DFT results

Zn2GeSe4 (space group I-42m) by hybrid DFT (HSE06) => calculated smallest direct band-gap energy E_g,dir 2.55 eV, bandgap calculated with spin–orbit coupling (SOC) 2.42 eV, density 4.93 g/cc, signed distance to the hull of all other phases (positive above) 20 meV per atom
MgCrO4 (space group Cmcm) by HSE06+D3 => calculated smallest direct band-gap energy E_g,dir 4.03 eV, density 3.31 g/cc, signed distance to the hull of all other phases (positive above) 16 meV per atom
tetragonal Ag2BeGeO4 (space group I-4) by hybrid DFT (HSE06) => calculated smallest direct band-gap energy E_g,dir 2.52 eV, bandgap calculated with spin–orbit coupling (SOC) 2.17 eV, density 6.32 g/cc, signed distance to the hull of all other phases (positive above) 24 meV per atom
cubic AlLaO3 (space group Pm-3m) by hybrid DFT (HSE06) => calculated smallest direct band-gap energy E_g,dir 5.02 eV, bandgap calculated with spin–orbit coupling (SOC) 4.85 eV [experiment: AlLaO3 (R-3c): band gap = 5.6 eV (single crystal, optical measurement)]
BaAg2Te2 (space group Pnma) by hybrid DFT (HSE06) => calculated smallest direct band-gap energy E_g,dir 1.45 eV
rhombohedral AsF6Ga (space group R-3) by hybrid DFT (HSE06) => calculated smallest direct band-gap energy E_g,dir 5.64 eV
Sr3SiO (space group Pnma) by hybrid DFT (HSE06) => calculated smallest direct band-gap energy E_g,dir 0.76 eV, bandgap calculated with spin–orbit coupling (SOC) 0.75 eV [experiment: band gap = 0.84 eV (powder, diffuse reflectance)]
trigonal Mo2SeTe3 (space group P3m1) by hybrid DFT (HSE06) => calculated smallest direct band-gap energy E_g,dir 1.13 eV
monoclinic Bi4La2O9 (space group C2) by r²SCANh => calculated smallest direct band-gap energy E_g,dir 2.69 eV, bandgap calculated with spin–orbit coupling (SOC) 2.51 eV, density 8.29 g/cc, signed distance to the hull of all other phases (positive above) 69 meV per atom
monoclinic F3LiSn (space group P2_1/c) by hybrid DFT (HSE06) => calculated smallest direct band-gap energy E_g,dir 3.97 eV
defect chalcopyrite Al2CdTe4 (space group I-4) by HSEsol => calculated smallest direct band-gap energy E_g,dir 2.54 eV, bandgap calculated with spin–orbit coupling (SOC) 2.24 eV, density 5.05 g/cc, signed distance to the hull of all other phases (positive above) -24 meV per atom [experiment: density = 5.1 g/cm³ (defect chalcopyrite, structure assignment uncertain)]
Sn2WO5 (space group P21/c) by HSE06+D3 => calculated smallest direct band-gap energy E_g,dir 2.96 eV, density 6.41 g/cc, signed distance to the hull of all other phases (positive above) 51 meV per atom
ZnPtF6 (space group R-3) by DFT (r2SCAN) => calculated smallest direct band-gap energy E_g,dir 2.71 eV
tetragonal CdGeK2Te4 (space group I-42m) by hybrid DFT (HSE06) => calculated smallest direct band-gap energy E_g,dir 1.31 eV
monoclinic F5MgSb (space group P2_1/c) by hybrid DFT (HSE06) => calculated smallest direct band-gap energy E_g,dir 5.60 eV
B3 MgS by r²SCANh => calculated smallest direct band-gap energy E_g,dir 4.73 eV, density 2.07 g/cc, signed distance to the hull of all other phases (positive above) 32 meV per atom [experiment: MgS (Fm-3m): density = 2.68 g/cm³ (pycnometry)]
monoclinic AgInMg2S4 (space group Cm) by hybrid DFT (HSE06) => calculated smallest direct band-gap energy E_g,dir 1.74 eV, bandgap calculated with spin–orbit coupling (SOC) 1.72 eV, density 3.50 g/cc, signed distance to the hull of all other phases (positive above) 32 meV per atom
monoclinic C6N4O (space group P2_1/c) by HSE06+D3 => calculated smallest direct band-gap energy E_g,dir 6.06 eV, density 1.45 g/cc, signed distance to the hull of all other phases (positive above) 787 meV per atom
monoclinic Ga2Te3 (space group Cc) by hybrid DFT (HSE06) => calculated smallest direct band-gap energy E_g,dir 1.51 eV, bandgap calculated with spin–orbit coupling (SOC) 1.14 eV [experiment: Ga2Te3 (F-43m): band gap = 1.3 eV]
β-Ga2O3 (space group C2/m) by r²SCANh => calculated smallest direct band-gap energy E_g,dir 4.05 eV, bandgap calculated with spin–orbit coupling (SOC) 4.03 eV, density 5.98 g/cc, signed distance to the hull of all other phases (positive above) -338 meV per atom [experiment: smallest direct gap = 4.76 eV (β, monoclinic), band gap = 4.6 eV (β), density = 5.88 g/cm³ (beta)]
orthorhombic AlGa2N3 (space group Cmc2_1) by hybrid DFT (HSE06) => calculated smallest direct band-gap energy E_g,dir 4.02 eV [experiment: AlGa2N3 (alloy, P63mc): band gap = 4.09 eV (film, photoluminescence peak)]
monoclinic O8ScTe2V (space group P2_1/c) by hybrid DFT (HSE06) => calculated smallest direct band-gap energy E_g,dir 3.77 eV, density 4.16 g/cc, signed distance to the hull of all other phases (positive above) 39 meV per atom [experiment: density = 4.742 g/cm³ (calculated from unit cell)]
weberite O7Sb2Sr2 by HSEsol => calculated smallest direct band-gap energy E_g,dir 3.88 eV, density 6.04 g/cc, signed distance to the hull of all other phases (positive above) -53 meV per atom
Na8Cu5O10 (space group Cm) by DFT (r2SCAN) => calculated smallest direct band-gap energy E_g,dir 0.36 eV
orthorhombic O4S3Y4 (space group Amm2) by hybrid DFT (HSE06) => calculated smallest direct band-gap energy E_g,dir 3.13 eV, bandgap calculated with spin–orbit coupling (SOC) 3.13 eV, density 4.63 g/cc, signed distance to the hull of all other phases (positive above) 30 meV per atom
tetragonal AgCuSiTe4Zn (space group I-4) by hybrid DFT (HSE06) => calculated smallest direct band-gap energy E_g,dir 1.66 eV, bandgap calculated with spin–orbit coupling (SOC) 1.44 eV
hexagonal Ga4SSe3 (space group P6_3mc) by hybrid DFT (HSE06) => calculated smallest direct band-gap energy E_g,dir 1.99 eV
monoclinic I4Ta (space group C2/m) by HSE06+D3 => calculated smallest direct band-gap energy E_g,dir 1.02 eV, density 6.80 g/cc, signed distance to the hull of all other phases (positive above) -7 meV per atom
MgHgS2 (space group P-4m2) by hybrid DFT (HSE06) => calculated smallest direct band-gap energy E_g,dir 2.09 eV, density 4.95 g/cc, signed distance to the hull of all other phases (positive above) 14 meV per atom
NaV3O7 (space group Pmmn) by r²SCAN+U => calculated smallest direct band-gap energy E_g,dir 1.02 eV
monoclinic O2Zr (space group P2_1/m) by hybrid DFT (HSE06) => calculated smallest direct band-gap energy E_g,dir 5.89 eV, bandgap calculated with spin–orbit coupling (SOC) 5.89 eV [experiment: O2Zr (monoclinic, P21/c): smallest direct gap = 5.3 eV (electron energy loss spectroscopy); O2Zr (phase not stated): band gap = 5.8 eV (indirect)]
rock salt BaS by hybrid DFT (HSE06) => calculated smallest direct band-gap energy E_g,dir 3.25 eV [experiment: smallest direct gap = 3.94 eV (NaCl structure, 2 K, at X)]